Calculated properties

WSSe (R3m), neutral antisite S on the Se sublattice (S_{Se}), 36-atom simulation cell, with respect to the elemental phases | PBE+D3(BJ) | E_form: -0.62 eV
ZrSnS2Se2 (Pm), sheet, 3 layers | DFT (LDA) (remark: doubtful) | electron work function: 6.28 eV
BiSbP2O10 (P-1) | DFT-PBE (remark: doubtful) | conduction-band effective mass: 1.15 m0
NiAs-type NiTe (P63/mmc) | DFT-PBE | atomic volume: 18.6 A^3/atom [observed: volume 18.45 Å³/atom (diffraction)]
RhCo2 (P-6m2) | MACE-MPA-0 (machine-learned potential) | B_0: 220 GPa
CuO (P4_2/mmc), (101) slab, slab thickness = 10.2 Å | PET-OMat-S (machine-learned potential) | E_surf: 0.67 J/m2
ordered Sc0.8Al0.2N (Immm), Ge replacing N (Ge_{N}) (site 3 of 3), dopant: Ge, 20% | DFT-PBEsol | lattice parameter along the a axis: 3.283 Å | cell parameter along the b axis: 4.437 Å | lattice constant c: 17.47 Å | average nearest-neighbor distance at the 6-coordinate dopant site: 2.730 Å | per-atom volume change ΔV/V_0: 19.17 %
ordered In0.25Al0.75N (P3m1) | DFT-HSE06 | calculated widest band gap in the vicinity of the Fermi level: 2.630 eV | calculated highest occupied to lowest unoccupied eigenvalue gap: 2.630 eV
3R-GaSe, neutral vacancy on the Ga sublattice (V_{Ga}) (site 2 of 2), biaxially strained by -1% in the (0001) plane, cell of 28 atoms | PBE+D3(BJ) (remark: doubtful) | total spin moment m_s of the cell: 0.159 Bohr magnetons | largest atomic spin magnetic moment: 0.019 Bohr magnetons
GaAl2N3 (P3m1), (11-20) slab, slab thickness = 9.4 Å | HSE06@PBE | calculated electronic band gap: 3.51 eV [observed: GaAl2N3 (alloy, P63mc): band gap 4.87 eV (film, optical transmittance and reflectance)]
ordered W0.75Mo0.25S2 (Pmm2), As replacing S (As_{S}) (site 1 of 4), 1 of 16 replaced | PBE+D3(BJ) | lattice parameter along the a axis: 3.170 Å | cell parameter along the b axis: 11.98 Å | lattice constant c: 5.488 Å | average nearest-neighbor distance at the 3-coordinate dopant site: 2.528 Å | per-atom volume change ΔV/V_0: -0.216 %
MgPbI4 (P-3m1) | DFT (LDA) | calculated widest band gap in the vicinity of the Fermi level: 2.351 eV | calculated highest occupied to lowest unoccupied eigenvalue gap: 2.351 eV
Li2TaNbO6 (R3) | DFT-PBEsol | atomic volume: 10.5 A^3/atom
NaZnF3 (Pnma), (001) slab, slab thickness = 10.8 Å | DFT-PBEsol | mean nearest-neighbor separation: 2.052 Å | film thickness measured between the outermost atomic centers: 9.881 Å | shortest interatomic contact: 1.899 Å
bcc Ta | DFT-r2SCAN | ν_H: 0.347 | longitudinal wave speed c_L in a polycrystal: 4.213 km s⁻¹ | transverse wave speed c_T in a polycrystalline solid: 2.041 km s⁻¹ | Debye temperature from elastic constants: 260.4 K [observed: Poisson's ratio 0.34 (bcc, 298 K), longitudinal speed of sound 4.15 km/s (ultrasonic), transverse speed of sound 2.09 km/s, Debye temperature 240 K (calorimetric, limit at 0 K)]
HfTi3N2 (Pmn21), C substituting for N (next to 2 Hf and 4 Ti), 12.5% C | DFT-PBEsol | DOS within ~0.4 eV of E_F: 0.519 states/eV per atom
MnFe2Si (Fm-3m), Mg substituting for Mn, 1 in 8 | DFT-PBEsol | lattice parameter along the a axis: 5.532 Å | average nearest-neighbor distance at the 8-coordinate dopant site: 2.459 Å | per-atom volume change ΔV/V_0: 0.586 %
Al2B4PN5 (C222), neutral O interstitial defect (O_{i}), 24-site supercell | HSE06@PBE | calculated widest band gap in the vicinity of the Fermi level: 3.393 eV | calculated highest occupied to lowest unoccupied eigenvalue gap: 3.393 eV
PdS2 (Pbca), neutral Pd vacancy, 24-atom cell, S-rich | DFT-PBE (remark: doubtful: it includes the strain energy of another functional's geometry) | E_form: 0.20 eV
wurtzite AlAs, (11-20) slab, slab thickness = 10.1 Å | DFT-PBE | E_surf: 0.63 J/m2
ordered In0.5Ga0.5Se (R3m), ultrathin sheet, 2 monolayers | DFT (LDA) | conduction-band effective mass: 0.13 m0
Rb2PtC2 (P-3m1) | HSE06@PBE | calculated electronic band gap: 1.88 eV
CsCl-type RuAl, (110) slab, slab thickness = 8.5 Å | MACE-MPA-0 (machine-learned potential) | E_surf: 2.28 J/m2
Ba3AlAs3 (Cmce), Cs replacing Ba (Cs_{Ba}) (7-fold site), 1 of 12 replaced | DFT-PBEsol | lattice parameter along the a axis: 19.81 Å | cell parameter along the b axis: 6.827 Å | lattice constant c: 13.26 Å | average nearest-neighbor distance at the 7-coordinate dopant site: 3.511 Å | per-atom volume change ΔV/V_0: 0.965 %